Calculations on PdSeS in P2₁/c, monoclinic (-1% uniaxial strain parallel to [001]) with DFT-LDA yield a calculated bandgap energy of 0.0 eV. Experiment gives unstrained PdSeS (PdS2 type) a band gap of 0.65 eV.

Calculations on MgMn₆Sn₆ in P6/mmm, hexagonal (AFM, alternating (101̄1) planes) with DFT (r2SCAN) yield a calculated bandgap energy of 0.0 eV.

With TASK, we obtain for Ca2TiSnO6 in I4/m a calculated bandgap energy of 4.1 eV.

Calculations on LiBiO3 in R-3c (on the lattice of LiNbO3) with RPBE yield a calculated bandgap energy of 1.1 eV. When unstrained LiBiO3 (Pccn) is measured, the optical gap is 1.8 eV (diffuse reflectance).

With DFT (r2SCAN), we obtain for SnSi2 in Imma (+4.5% shear strain between [100] and [001]) a calculated bandgap energy of 0.0 eV.

With HSE06@PBE, we obtain for 14H-silicon carbide in P3m1, trigonal (-2.4% biaxial strain parallel to (0001)) a calculated bandgap energy of 2.6 eV. When unstrained SiC (6-layer polytype, P63mc) is measured, the band gap is 3.02 eV (an indirect gap, less the exciton's binding energy, at 4.2 K, by photoluminescence).

Calculations on AuBiCl₄ in Cmmm, orthorhombic with DFT-LDA yield a calculated bandgap energy of 0.9 eV.

Calculations on NaLiV2Se4 in P2/m (+0.75% uniaxial strain along [001]) with DFT (PBEsol) yield a calculated bandgap energy of 0.0 eV.